1. SnPtY2 in #225: a learned potential, on a structure that the potential relaxed and DFT didn't volume by a learned potential, on a structure that it relaxed and DFT didn't 23.36 Å³ per atom, formation energy by a learned potential, on a structure that it relaxed and DFT didn't -0.914 eV per atom, energy above rivals by a learned potential, on a structure that it relaxed and DFT didn't 181 meV per atom
2. Be2BPN4 in I-4: a learned potential, on a structure that the potential relaxed and DFT didn't volume by a learned potential, on a structure that it relaxed and DFT didn't 7.16 Å³ per atom, formation energy by a learned potential, on a structure that it relaxed and DFT didn't -1.184 eV per atom, energy above rivals by a learned potential, on a structure that it relaxed and DFT didn't 13 meV per atom
3. WNbO5Cl in #4: a learned potential, on a structure that the potential relaxed and DFT didn't volume by a learned potential, on a structure that it relaxed and DFT didn't 15.99 Å³ per atom, formation energy by a learned potential, on a structure that it relaxed and DFT didn't -2.317 eV per atom, energy above rivals by a learned potential, on a structure that it relaxed and DFT didn't 10 meV per atom
4. Cs3AlO3 in P21/c: a learned potential, on a structure that the potential relaxed and DFT didn't volume by a learned potential, on a structure that it relaxed and DFT didn't 22.89 Å³ per atom, formation energy by a learned potential, on a structure that it relaxed and DFT didn't -2.164 eV per atom, energy above rivals by a learned potential, on a structure that it relaxed and DFT didn't 30 meV per atom
5. Cs2Tl2Al3F13 in P2/m: a learned potential, on a structure that the potential relaxed and DFT didn't volume by a learned potential, on a structure that it relaxed and DFT didn't 16.65 Å³ per atom, formation energy by a learned potential, on a structure that it relaxed and DFT didn't -3.339 eV per atom, energy above rivals by a learned potential, on a structure that it relaxed and DFT didn't 27 meV per atom
6. TmSbTeO6 in #147: a learned potential, on a structure that the potential relaxed and DFT didn't volume by a learned potential, on a structure that it relaxed and DFT didn't 15.34 Å³ per atom, formation energy by a learned potential, on a structure that it relaxed and DFT didn't -2.105 eV per atom, energy above rivals by a learned potential, on a structure that it relaxed and DFT didn't 88 meV per atom
7. Fe6Sr5O8N4 in #5: a learned potential, on a structure that the potential relaxed and DFT didn't volume by a learned potential, on a structure that it relaxed and DFT didn't 15.70 Å³ per atom, formation energy by a learned potential, on a structure that it relaxed and DFT didn't -1.579 eV per atom, energy above rivals by a learned potential, on a structure that it relaxed and DFT didn't 208 meV per atom
8. Na4VO4 in I-4: a learned potential, on a structure that the potential relaxed and DFT didn't volume by a learned potential, on a structure that it relaxed and DFT didn't 17.95 Å³ per atom, formation energy by a learned potential, on a structure that it relaxed and DFT didn't -1.898 eV per atom, energy above rivals by a learned potential, on a structure that it relaxed and DFT didn't 165 meV per atom
9. Lu4Cr2O9 in Pmc21: a learned potential, on a structure that the potential relaxed and DFT didn't volume by a learned potential, on a structure that it relaxed and DFT didn't 11.38 Å³ per atom, formation energy by a learned potential, on a structure that it relaxed and DFT didn't -3.422 eV per atom, energy above rivals by a learned potential, on a structure that it relaxed and DFT didn't 51 meV per atom
10. C20Sb3O2F5 in #1: a learned potential, on a structure that the potential relaxed and DFT didn't volume by a learned potential, on a structure that it relaxed and DFT didn't 13.34 Å³ per atom, formation energy by a learned potential, on a structure that it relaxed and DFT didn't -0.673 eV per atom, energy above rivals by a learned potential, on a structure that it relaxed and DFT didn't 37 meV per atom
11. CoLiGe in #164: a learned potential, on a structure that the potential relaxed and DFT didn't volume by a learned potential, on a structure that it relaxed and DFT didn't 11.95 Å³ per atom, formation energy by a learned potential, on a structure that it relaxed and DFT didn't -0.236 eV per atom, energy above rivals by a learned potential, on a structure that it relaxed and DFT didn't 53 meV per atom
12. Ga2CoLi in #225: a learned potential, on a structure that the potential relaxed and DFT didn't volume by a learned potential, on a structure that it relaxed and DFT didn't 12.49 Å³ per atom, formation energy by a learned potential, on a structure that it relaxed and DFT didn't -0.311 eV per atom, energy above rivals by a learned potential, on a structure that it relaxed and DFT didn't 26 meV per atom
13. PbLiBr3 in #161: a learned potential, on a structure that the potential relaxed and DFT didn't volume by a learned potential, on a structure that it relaxed and DFT didn't 28.30 Å³ per atom, formation energy by a learned potential, on a structure that it relaxed and DFT didn't -1.238 eV per atom, energy above rivals by a learned potential, on a structure that it relaxed and DFT didn't 31 meV per atom
14. GdGe3Te4 in #221: a learned potential, on a structure that the potential relaxed and DFT didn't volume by a learned potential, on a structure that it relaxed and DFT didn't 27.80 Å³ per atom, formation energy by a learned potential, on a structure that it relaxed and DFT didn't -0.405 eV per atom, energy above rivals by a learned potential, on a structure that it relaxed and DFT didn't 153 meV per atom
15. YLiSiSe4 in #4: a learned potential, on a structure that the potential relaxed and DFT didn't volume by a learned potential, on a structure that it relaxed and DFT didn't 24.17 Å³ per atom, formation energy by a learned potential, on a structure that it relaxed and DFT didn't -1.333 eV per atom, energy above rivals by a learned potential, on a structure that it relaxed and DFT didn't 26 meV per atom
16. RuCoBa2O6 in #186: a learned potential, on a structure that the potential relaxed and DFT didn't volume by a learned potential, on a structure that it relaxed and DFT didn't 12.88 Å³ per atom, formation energy by a learned potential, on a structure that it relaxed and DFT didn't -2.060 eV per atom, energy above rivals by a learned potential, on a structure that it relaxed and DFT didn't 13 meV per atom
17. B2O3 in #63: a learned potential, on a structure that the potential relaxed and DFT didn't volume by a learned potential, on a structure that it relaxed and DFT didn't 9.68 Å³ per atom, formation energy by a learned potential, on a structure that it relaxed and DFT didn't -2.636 eV per atom, energy above rivals by a learned potential, on a structure that it relaxed and DFT didn't 51 meV per atom; vs experimental value: B2O3 (P3121): volume = 9.05 Å³/atom (diffraction); B2O3 (α (hexagonal), P3121): formation enthalpy = -1272.8 kJ/mol (single crystal)
18. CoBaP in #194: a learned potential, on a structure that the potential relaxed and DFT didn't volume by a learned potential, on a structure that it relaxed and DFT didn't 22.06 Å³ per atom, formation energy by a learned potential, on a structure that it relaxed and DFT didn't -0.676 eV per atom, energy above rivals by a learned potential, on a structure that it relaxed and DFT didn't 195 meV per atom
19. ReNiK2O6 in #15: a learned potential, on a structure that the potential relaxed and DFT didn't volume by a learned potential, on a structure that it relaxed and DFT didn't 18.91 Å³ per atom, formation energy by a learned potential, on a structure that it relaxed and DFT didn't -1.626 eV per atom, energy above rivals by a learned potential, on a structure that it relaxed and DFT didn't 98 meV per atom
20. Be2PN3 in #9: a learned potential, on a structure that the potential relaxed and DFT didn't volume by a learned potential, on a structure that it relaxed and DFT didn't 7.71 Å³ per atom, formation energy by a learned potential, on a structure that it relaxed and DFT didn't -1.149 eV per atom, energy above rivals by a learned potential, on a structure that it relaxed and DFT didn't -171 meV per atom
21. BeBH5 in #36: a learned potential, on a structure that the potential relaxed and DFT didn't volume by a learned potential, on a structure that it relaxed and DFT didn't 9.18 Å³ per atom, formation energy by a learned potential, on a structure that it relaxed and DFT didn't -0.082 eV per atom, energy above rivals by a learned potential, on a structure that it relaxed and DFT didn't 37 meV per atom
22. CrCaLiN3 in #9: a learned potential, on a structure that the potential relaxed and DFT didn't volume by a learned potential, on a structure that it relaxed and DFT didn't 12.69 Å³ per atom, formation energy by a learned potential, on a structure that it relaxed and DFT didn't -0.622 eV per atom, energy above rivals by a learned potential, on a structure that it relaxed and DFT didn't 139 meV per atom
23. Ga3OsLi2 in #164: a learned potential, on a structure that the potential relaxed and DFT didn't volume by a learned potential, on a structure that it relaxed and DFT didn't 13.86 Å³ per atom, formation energy by a learned potential, on a structure that it relaxed and DFT didn't -0.217 eV per atom, energy above rivals by a learned potential, on a structure that it relaxed and DFT didn't 85 meV per atom
24. GaNi2Mg in #225: a learned potential, on a structure that the potential relaxed and DFT didn't volume by a learned potential, on a structure that it relaxed and DFT didn't 12.64 Å³ per atom, formation energy by a learned potential, on a structure that it relaxed and DFT didn't -0.357 eV per atom, energy above rivals by a learned potential, on a structure that it relaxed and DFT didn't 17 meV per atom